| crystal | symmetry | system | theory | remark | result | expt. |
|---|---|---|---|---|---|---|
| β-Ca3Al2N4 | - | evaluated at temperature T = 300 K | DFT (r2SCAN) | - | a-axis lattice thermal conductivity 5.5 W/(m·K); κ_lat (b axis) 5.5 W/(m·K); lattice thermal conductivity along [001] 6.3 W/(m·K) | - |
| BaAu2SnSe3S | P1 | - | r2SCAN + SOC | The undoped crystal's own electrons and holes change the coefficient by 10 μV/K or more up to 10¹⁸ per cm³ at 900 K, and the second set's often at heavier doping and lower temperature too. Those values hang on the gap, and on giving electrons and holes the same relaxation time. r2SCAN usually makes a gap too narrow. HSE06 gives these bands a gap of 1.29 eV | S (undoped, highest-σ direction, 600 K) 300 μV K⁻¹; S (undoped, highest-σ direction, 900 K) 310 μV K⁻¹; undoped Seebeck coefficient along the second-best conducting direction at 600 K 44 μV K⁻¹; undoped Seebeck coefficient along the second-best conducting direction at 900 K 141 μV K⁻¹; zero-doping Seebeck coefficient at 600 K in the third most conductive principal direction -554 μV K⁻¹; zero-doping Seebeck coefficient at 900 K in the third most conductive principal direction -294 μV K⁻¹ | - |
| La2Ti2SiO9 | C2/m | - | DFT (r2SCAN) | - | volume per atom 12.5 A^3/atom | volume 12.42 Å³/atom (diffraction) |
| Ir2O2F3 | C2/c | - | DFT (r2SCAN) | - | average on-site force constant of Ir 614 N/m; average on-site force constant of O 321 N/m; average on-site force constant of F 161 N/m | - |
| Mg3ZnTe4 | P-43m | electrons | r2SCAN + SOC | - | maximum power factor per unit relaxation time (PF/τ) at 300 K 3.7 ×10¹⁰ W/(m K² s); maximum power factor per unit relaxation time (PF/τ) at 600 K 9.9 ×10¹⁰ W/(m K² s); maximum power factor per unit relaxation time (PF/τ) at 900 K 22 ×10¹⁰ W/(m K² s) | - |
| TiFe | Pm-3m | electrons | r2SCAN + SOC | The undoped crystal's own electrons and holes change the coefficient by 10 μV/K or more up to 10²¹ per cm³ at 300 K, up to 10²¹ at 600 K and up to 10²¹ at 900 K, and the second set's often at heavier doping and lower temperature too. Those values, of which some even have their sign reversed, hang on the overlap, and on giving electrons and holes the same relaxation time. HSE06 gives these bands no gap | thermopower at 600 K for a doping level of 1e+18 cm⁻³ 8 μV K⁻¹; thermopower at 600 K for a doping level of 1e+19 cm⁻³ 8 μV K⁻¹; thermopower at 600 K for a doping level of 1e+20 cm⁻³ 8 μV K⁻¹; thermopower at 600 K for a doping level of 1e+21 cm⁻³ 7 μV K⁻¹ | - |
| Sr2Cr3O8 | P-1 | - | r2SCAN+U | - | √⟨u_a²⟩ of Sr at 298 K 0.084 angstrom; square root of the b-axis mean-square displacement of Sr at 298 K 0.085 angstrom; root-mean-square displacement of strontium along the c axis at 298 K 0.082 angstrom; √⟨u_a²⟩ of Cr at 298 K 0.064 angstrom; square root of the b-axis mean-square displacement of Cr at 298 K 0.071 angstrom; root-mean-square displacement of chromium along the c axis at 298 K 0.072 angstrom | - |
| CuGaSnSe4 | I-4 | at 600 K | r2SCAN+rVV10 | - | a-axis κ_ph within one 100 nm crystallite 1.6 W/(m·K); b-axis κ_ph within one 100 nm crystallite 1.6 W/(m·K); lattice thermal conductivity along the c axis within a single 100 nm grain 1.8 W/(m·K) | - |
| Cs2NbI2Br4 | I4/mmm | - | r2SCAN+rVV10 | may be too low, without LO-TO splitting | largest phonon frequency in the Brillouin zone 246 cm^-1 | - |
| chalcopyrite ZnSiSb2 | - | evaluated at temperature T = 600 K | r2SCAN+rVV10 | - | wavenumber below which vibrational modes carry 50% of the heat current 34 cm^-1; wavenumber below which vibrational modes carry 90% of the heat current 87 cm^-1 | - |
| 2H-WSe2 | - | - | hybrid DFT (HSE06) | - | ε_∞ 11.4; refractive index 3.37; refractive index anisotropy (Δn) 1.275; reflectivity below the band gap 0.294; optical polarizability 11.5 Å³ per formula unit | refractive index 4.5 (at 589 nm, only one index listed), size of the birefringence 1.34 (layered, uniaxial, at 1550 nm, optically negative, spectroscopic ellipsometry) |
| chalcopyrite CdSnAs2 | - | evaluated at temperature T = 600 K | r2SCAN+rVV10 | - | median heat-carrier MFP 94 nm; median speed of heat-carrying phonons 2.1 km/s; median τ of heat-carrying phonons 44 ps | - |